- RbHI₂ (C2/c, #15): rVV10 vt (polycrystal) 0.941 km s⁻¹, Debye temperature ΘD from the average sound velocity 92.16 K
- Ru₂CuAl (Fm3̄m, #225): HSE06 hybrid DFT vt (polycrystal) 3.230 km s⁻¹, Debye temperature ΘD from the average sound velocity 458.7 K
- PdPtGe₂ (Pmn2₁, #31): PET-MAD-S 1.6 (machine-learned potential) vt (polycrystal) 2.173 km s⁻¹, Debye temperature ΘD from the average sound velocity 285.8 K
- CsRb₃Te₄ (Pm, #6): PET-OMAD-S (machine-learned potential) vt (polycrystal) 1.357 km s⁻¹, Debye temperature ΘD from the average sound velocity 132.1 K
- rock-salt CsBr (Fm-3m): DFT-LDA vt (polycrystal) 1.259 km s⁻¹, Debye temperature ΘD from the average sound velocity 119.8 K; vs measured: CsBr (CsCl type, Pm-3m): transverse speed of sound 1.413 km/s (single crystal, 286 K, Hill average of single-crystal constants, ultrasonic pulse); CsBr (Pm-3m): Debye temperature 145 K (single crystal, calorimetric, specific heat at 1.7-20 K)
- SrNiAuZn₂ (Cmcm, #63): BEEF-vdW vt (polycrystal) 1.533 km s⁻¹, Debye temperature ΘD from the average sound velocity 187.1 K
- K2AuLiS2 (C2/m): GGA-PBEsol vt (polycrystal) 1.535 km s⁻¹, Debye temperature ΘD from the average sound velocity 167.2 K
- Al₂BiSbO₈ (Cmmm, #65): DFT-LDA vt (polycrystal) 4.078 km s⁻¹, Debye temperature ΘD from the average sound velocity 618.2 K